How well do first-principles methods describe Cs2In2(Te4O10)(TeO3)2 (P-1)?

Volume: expt.: 17.95 Å³/atom (298 K, diffraction) | calculated: GGA-PBE 19.35 Å³/atom; GGA-PBEsol 17.98 Å³/atom; AM05 18.72 Å³/atom; HSE06+D3 17.58 Å³/atom; r²SCAN 18.42 Å³/atom; r2SCAN+D4 18.02 Å³/atom; DFT-LDA 16.98 Å³/atom; revTPSS 18.68 Å³/atom; revPBE 20.83 Å³/atom; PBE0 18.87 Å³/atom; r2SCAN0 18.25 Å³/atom; HSE 18.91 Å³/atom; r2SCAN+rVV10 17.79 Å³/atom; BEEF-vdW 19.5 Å³/atom